Calculated properties

Crystal; Symmetry; System; Method; Remark; Magnetic moment [μB/atom]; expt.
Ca2RuO4; Cmce, no. 64; -; LDA; -; 0.13; -
La2NiO4; Cmce, no. 64; -; PBE+U; -; 0.00; -
Fe2CoNi; Pmmm; +3% biaxial strain in the (100) plane; LAK; -; 2.06; -
PbTi2NbO6; R32, no. 155; -; r2SCAN; -; 0.10; -
fcc Ni; -; -; PBE+SOC; -; 0.65; saturation moment per atom 0.6 μB (bulk)
juangodoyite (Na2CuC2O6); P21/c; -; PBE; -; 0.09; -
Cu8CrO6; P63cm; -; PBE+U; -; 0.13; -
MnFeIrNi5; Pmm2; -; PBE; -; 1.08; -
NaMnF3; Pm-3m, no. 221; -; TPSS; -; 0.00; -
Rb2MnTe2; Ibam, no. 72; -2.25% equibiaxial strain in (001), other strain components zero; PBEsol+U; -; 1.00; -
Li2VO2; C2/m, no. 12; -; PBEsol; -; 0.00; -
CsMnI3; P63/mmc; +1% biaxial strain in the (0001) plane; PBEsol; -; 0.00; -
PtFe; R-3m, no. 166; -; PBEsol; -; 1.58; PtFe (P4/mmm): saturation moment per atom 1.7 μB (magnetization)
Mn2Co4GeSb; R-3m, no. 166; (0001) biaxial strain, ε = -2%; PBEsol; -; 1.31; -
Ba2RuTaO6; P4/mmm, no. 123; (001) biaxial strain, ε = +1.2%; LDA; -; 0.10; -
Sr2HfRuO6; I4/m, no. 87; -; AM05; -; 0.20; -
SrPbNd4O8; Amm2, no. 38; +3% equibiaxial strain in (010), other strain components zero; PBE; -; 0.86; -
Ni6OF11; Amm2, no. 38; -; PBE+U; -; 0.06; -
Sr2IrNiO6; I4/m, no. 87; at 8 GPa; PBE; -; 0.49; -
HfTiNb2O8; I-42m, no. 121; -; LDA; -; 0.05; -
AsNiO3; R-3c, no. 167; -; PBEsol; not the ground state; 0.23; -
VO; R-3m, no. 166; [0001] axis strained uniaxially by -1%; PBE; -; 0.00; -
Mn2IrPd; P4/mmm, no. 123; -; LDA (VWN); -; 0.00; -
HfMn6Sn6; P6/mmm; spins alternating (0001) planes; PBE; -; 0.00; -
HfV4S5Se5; P3m1, no. 156; at 1 GPa; optB86b-vdW; -; 0.20; -
Mn3AlC; Pm-3m, no. 221; -; r2SCAN; -; 1.25; saturation moment per atom 0.726 μB (powder, 77 K, Faraday balance)
Fe2Co3PtNi2; Pmmm, no. 47; (001) biaxial strain, ε = -3%; PBEsol; -; 1.45; -
CsCrCl3; P63/mmc, no. 194; -; PBE; -; 0.80; -
L10 NiFe; -; at 9 GPa; PBEsol; -; 1.53; Fe0.5Ni0.5 (alloy, Fm-3m) at ambient pressure: saturation moment per atom 1.56 μB (single crystal, 300 K, disordered, volume magnetization)
CoAg2; Fm-3m, no. 225; -; PBEsol; -; 0.60; -
VSnS4; P3m1, no. 156; (0001) biaxial strain, ε = +1%; r²SCAN+rVV10; -; 0.17; -
Li2PbMoSe4; Pmm2, no. 25; at 2 GPa; PBEsol; -; 0.16; -